First-principles data

Measurements on NaSnAs (P63mc) find a band gap of 0.65 eV (powder, diffuse reflectance). We ran hybrid DFT (HSE06) on NaSnAs in P6_3mc and found that its theoretical band gap is 0.68 eV.

When LuCu2Si in Cmcm is calculated with LDA (VWN), the density of states within about 0.2 eV of the Fermi level is 0.418 states/eV per atom.

When ZnRhCo2C in P4/mmm is calculated with SevenNet-0 (machine-learned potential), the bulk modulus is 203 GPa.

When HfPt2Al in Fm-3m is calculated with RPA@r2SCAN, the energy of formation is -1.02 eV per atom.

When β-krypton difluoride (external pressure of 2 GPa) is calculated with GLLB-SC, the hole mass (harmonic mean over directions) is 1.632 m_e.

When stannite Ag2ZnSiSe4 in I-42m is calculated with DFT (r2SCAN), the energy of formation is -0.43 eV per atom.

We ran vdW-DF on SrHg2InBi in C2/m (+1% biaxial strain parallel to (010)) (remark: doubtful) and found that its density of states within about 0.2 eV of the Fermi level is 0.238 states/eV per atom.

We ran DFT-PBEsol on Cs2MnF5 in P4/mmm (+1.5% biaxial strain in the (001) plane, other dimensions held) (remark: not the ground state; doubtful: the gap is so narrow that the bands may be inverted) and found that its hole mass (harmonic mean over directions) is 1.641 m_e.

When LiIBr2 in R-3m is calculated with hybrid DFT (HSE06), the density is 3.818 g/cm³, the mean distance to the nearest neighbour is 2.731 Å, the lattice constant a is 4.265 Å, the lattice constant c is 24.32 Å and the mean distance from the Li site to its 6 nearest neighbours is 2.807 Å.

When unstrained C6Al2Cl10N2S4 (P-1) is measured, the volume is 22.63 Å³/atom (293 K, diffraction). We ran rVV10 on C6Al2Cl10N2S4 in P-1 (under uniaxial strain of +2% in the [001] direction) and found that its volume is 21.7 Å³ per atom.

We ran DFT-PBEsol on a sheet of W3ZrS7Se and found that its density of states within about 0.2 eV of the Fermi level is 0.430 states/eV per atom.

We ran LDA+U on BaAl2TiO6 in R-3 (remark: doubtful) and found that its hole mass (harmonic mean over directions) is 1.988 m_e.

When Hf4N3 in C2/m (-3% biaxial strain in the (001) plane) is calculated with DFT-PBEsol, the volume is 12.5 Å³ per atom.

When UCd2P2O10 in C2/m is calculated with HISS, the volume is 14.4 Å³ per atom.

When Ag2Zn5Al in Pbam is calculated with DFT-PBEsol, the density of states within about 0.4 eV of the Fermi level is 0.315 states/eV per atom.

We ran LDA (VWN) on Cu2RhAl3 in P4/mmm and found that its density of states within about 0.2 eV of the Fermi level is 0.357 states/eV per atom.

When MnFeGe in P6_3/mmc (external pressure of 9 GPa) is calculated with DFT-PBEsol, the density of states within about 0.2 eV of the Fermi level is 0.719 states/eV per atom, the spin polarisation near the Fermi level is 2.68 % and the largest spin moment on one atom is 2.165 μB.

When PtPd2Au in P4/mmm (+1% biaxial strain in the (001) plane) is calculated with PBEsol+DMFT, the largest lasting moment of a d shell in the paramagnet is 0.081 μB, the largest instantaneous moment of a d shell is 0.713 μB and the mass enhancement of the quasiparticles is 1.071.

We ran DFT (r2SCAN) on CrCo2PdN in P4/mmm and found that its net moment is 1.26 μB per atom.

We ran vdW-DF-cx on Ga2Se2S in R3m and found that its lowest optical phonon at the zone centre (negative if imaginary) is 32.39 cm⁻¹.

When TiW2Mn in P4/nmm (+1.2% biaxial strain parallel to (001)) is calculated with DFT (r2SCAN), the reflectance at 589 nm is 56.50 %, the refractive index at 589 nm is 4.109, the extinction coefficient at 589 nm is 3.418, the refractive index at 193 nm is 1.222 and the extinction coefficient at 193 nm is 3.026.

We ran r2SCAN+D3(BJ) on C2F6Se in P2_1/m (external pressure of 3 GPa) (remark: doubtful) and found that its lattice constant a is 5.426 Å.

We ran DFT-PBEsol on YTaBi2O8 in Immm (remark: doubtful: the cells may differ in a second way, such as a distortion that only some of them made, so their differences needn't come from the stated change) and found that its energy relative to the Cmmm order is -4.164 meV/atom.

We ran DFT (r2SCAN) on Ta4Ru2CoCu in Amm2 and found that its volume is 15.3 Å³ per atom.

When AlTaN2O in P4mm (at 10 GPa) is calculated with DFT-PBEsol, the volume is 12.4 Å³ per atom.

When alpha-titanium (shear strain of +6.75% between the [0001] and [11-20] directions) is calculated with PET-OMat-S (machine-learned potential), the energy relative to the unstrained cell is 10.25 meV/atom and the shear stress is 2.670 GPa.

We ran DFT (LDA) on KNaTa2O6 in Amm2 (remark: doubtful: it includes the strain energy of another functional's geometry) and found that its energy of formation is -2.99 eV per atom.

We ran DFT-PBEsol on SnMgO2 in P2_1/m (lattice parameters set to SnCdO2 values) and found that its hole mass (harmonic mean over directions) is 1.171 m_e.

We ran DFT (r2SCAN) on Ti2Fe3Al in P4/mmm (+2% uniaxial strain along [001]) and found that its density of states within about 0.2 eV of the Fermi level is 0.840 states/eV per atom, its energy relative to the unstrained cell is 4.478 meV/atom and its uniaxial stress, positive in tension is 6.247 GPa.

When Mg2Hg2S3Se in R3m is calculated with DFT-PBEsol, the volume is 24.8 Å³ per atom.

We ran DFT (LDA) on SrBi2O4 in C2/m (external pressure of 2 GPa) and found that its theoretical band gap is 2.43 eV.

We ran TASK on VRu2MoN4 in P-3m1 and found that its density of states within about 0.2 eV of the Fermi level is 0.764 states/eV per atom.